Calculations on a neutral Ge vacancy in a sheet of GeS2 (36-atom cell, S-rich) with SevenNet-0 (machine-learned potential) (remark: doubtful: this method may have relaxed the cell to another structure than the given one) yield an energy of formation of 2.36 eV.

Calculations on a (11-20) slab of Pb2CGe (space group R3m) (film thickness 8.2 Å) with DFT-PBEsol yield a DOS within ~0.2 eV of EF of 0.377 states/eV per atom.

Calculations on a (100) slab of Cs2TiBrICl4 (space group I4mm) (film thickness 11.1 Å) with B3LYP yield an EA of 4.14 eV.

With r²SCAN+D3(BJ), we obtain for Sb2S3 (space group Pnma) (remark: doubtful: it includes the strain energy of another functional's geometry) a ΔHf of -0.37 eV per atom. Experimentally, it has a formation enthalpy of -129.7 kJ/mol (powder, 298 K, direct synthesis calorimetry).

Calculations on a (0001) slab of β-Si3N4 (film thickness 7.3 Å) with PBE+D3(BJ) yield an E_surf of 3.09 J/m2. Experiment gives Si3N4 (phase not stated) a mean surface energy of 1.8 J/m² (powder, clean, not oxidised).

Calculations on the Al_Si defect in TiSiO4 (space group I-4) (1 of 4 replaced) with DFT-PBE yield a lattice parameter a of 5.690 Å, a unit-cell edge length c of 8.047 Å, a mean distance between the dopant and its 4 nearest neighbours of 1.767 Å and a relative change in volume per atom of 2.824 %.

Calculations on a (100) slab of LaFeSi (lanthanum iron silicide) (space group P4/nmm) (film thickness 12.1 Å) with revPBE (remark: doubtful) yield a DOS within ~0.2 eV of EF of 1.182 states/eV per atom.

With vdW-DF-cx, we obtain for a (100) film of BaSi (about 7 Å thick, with Ca for the outermost Ba) a DOS within ~0.2 eV of EF of 0.565 states/eV per atom.

Calculations on a (10-10) slab of hexagonal CdS (film thickness 18.1 Å) with vdW-DF2 yield a calculated band gap of 1.34 eV. When bulk CdS (greenockite, P63mc) is measured, the band gap is 2.4 eV.

Calculations on a (001) slab of beta-TaNO (space group P21/c) (film thickness 7.7 Å) with PBE0@PBE yield an ionisation energy of 8.04 eV.

Calculations on a (11-20) slab of TiIn intermetallic (space group P-6m2) (film thickness 9.3 Å) with DFT-PBEsol (remark: doubtful: it includes the strain energy of another functional's geometry) yield an E_surf of 1.15 J/m2.

Calculations on TiVSiGe (space group Pmm2) with MACE-MPA-0 (machine-learned potential) yield a ΔHf of -0.30 eV per atom.